PET-OMat-S (machine-learned potential) run on tetragonal MgPbSe2 [P4/mmm] finished: cell volume per atom = 26 Å³/atom
r2SCAN meta-GGA run on thortveitite (Sc2Si2O7) [C2/m] finished: cell volume per atom = 12 Å³/atom [experiment: volume 11.47 Å³/atom (diffraction)]
DFT (PBEsol) run on orthorhombic GaScRbF7 [Amm2], uniaxial strain ∥ [001]: -2.4% finished: cell volume per atom = 13 Å³/atom
DFT (PBEsol) run on tetragonal Bi2InAu2Ag [P-4m2] finished: cell volume per atom = 25 Å³/atom
DFT (PBEsol) run on tetragonal Al2AgLiSe4 [I-42m] finished: heat of formation = -0.8 eV per atom
rev-vdW-DF2 run on orthorhombic C2Cl4N3P [Cmcm], biaxial ε∥ = +0.5%, (001) plane finished: hole effective mass mh* harmonically averaged over directions = 1.711 m_e, energy difference ΔE with respect to the unstrained lattice = 0.082 meV per atom, mean in-plane normal stress in the tension-positive convention = 0.169 GPa
r²SCAN+D3(BJ) run on HfZr2TaSe8 [P2/m], +2.4% uniaxial strain along [100] finished: lattice constant a = 6.560 Å, cell parameter along the b axis = 3.674 Å, c = 12.34 Å, density ρ = 6.555 g/cc, avg. NN distance rNN = 2.647 Å, shortest Se–neighbor distance in the first coordination shell = 2.621 Å
PBEsol+DMFT run on tetragonal Fe4Ca4P4CN3 [I4mm] finished: largest long-lived d-shell local moment in the paramagnetic state = 0.239 μB, maximum instantaneous local moment of a d shell = 1.660 μB, quasiparticle mass enhancement = 1.456
r2SCAN meta-GGA run on RbCr5S8 [C2/m] finished: net spin moment = 1.1 μB/atom
r2SCAN meta-GGA run on tetragonal Ti4O5 [I4/m], biaxial ε∥ = +2%, (001) plane finished: lattice constant a = 6.728 Å, c = 4.105 Å, density ρ = 4.852 g/cc, avg. NN distance rNN = 2.046 Å, shortest Ti–neighbor distance in the first coordination shell = 2.028 Å, maximum first-shell bond length around titanium = 2.162 Å [experiment: unstrained TiO1.25 (I4/m): a = 6.594 Å (ordered tetragonal superstructure, long annealed at 700 and 400 C)]
PET-MAD-S 1.6 (machine-learned potential) run on tetragonal Nb3B2 [P4/mbm], uniaxial strain ∥ [110]: +3% finished: cell volume per atom = 13 Å³/atom
rVV10 run on PbFe4As10O22 [P-1], -0.5% biaxial strain in the (001) plane (remark: not the ground state) finished: net spin moment = 0.5 μB/atom
BEEF-vdW run on tetragonal PtMn3 [P-4m2] finished: electronic density of states near the Fermi level (within about 0.4 eV) = 1.037 states/eV per atom, largest atomic spin magnetic moment = 2.777 μB [experiment: PtMn3 (phase not stated): ordered moment 3 μB (for Mn, 77 K, atomically ordered)]
r2SCAN meta-GGA run on orthorhombic CdCaBaSb2 [Cmc2_1], uniaxial strain ∥ [100]: +3% finished: theoretical electronic band gap = 0.4 eV
HSE06 hybrid DFT run on YGaCl6 [R-3] finished: bulk elastic modulus = 24 GPa
WC run on tetragonal Mg4SrBa3 [P4/mmm] (remark: doubtful: it includes the strain energy of another functional's geometry) finished: heat of formation = -0.1 eV per atom
r2SCAN meta-GGA run on rhombohedral Ga3InN4 [R3m] finished: bulk elastic modulus = 175 GPa
r2SCAN meta-GGA run on monoclinic BeCdMg4S6 [P2/m] finished: cell volume per atom = 18 Å³/atom
rev-vdW-DF2 run on monoclinic HfSe3 [P2_1/m], uniaxial strain ∥ [010]: -0.75% finished: electronic density of states near the Fermi level (within about 0.2 eV) = 0.137 states/eV per atom, energy difference ΔE with respect to the unstrained lattice = 0.624 meV per atom, axial stress under uniaxial loading (tensile positive) = -0.894 GPa
r²SCAN+rVV10 run on PdPtCu2O4 [P2/m], -1% uniaxial strain along [001] finished: electronic density of states near the Fermi level (within about 0.2 eV) = 0.727 states/eV per atom
r²SCAN0 run on orthorhombic ZnSiSbP [I2_12_12_1] finished: theoretical smallest direct gap = 1.872 eV
r²SCAN-L run on FeB-type MnB [Pnma], +1.5% biaxial strain in the (010) plane finished: electronic density of states near the Fermi level (within about 0.2 eV) = 0.339 states/eV per atom, spin polarization ratio near the Fermi energy = 17.29 %, largest atomic spin magnetic moment = 2.181 μB
r2SCAN meta-GGA run on MgZnC [P-43m] finished: E_onset (α = 10 μm⁻¹) = 2.623 eV, reflectance at 589 nm = 29.35 %, refractive index at 589 nm = 3.339, imaginary part of the refractive index at 589 nm = 0.279, refractive index at 193 nm = 2.367, imaginary part of the refractive index at 193 nm = 2.337
HSE06 hybrid DFT run on tetragonal Co2Y2O5 [P4_2/m] finished: net spin moment = 0.2 μB/atom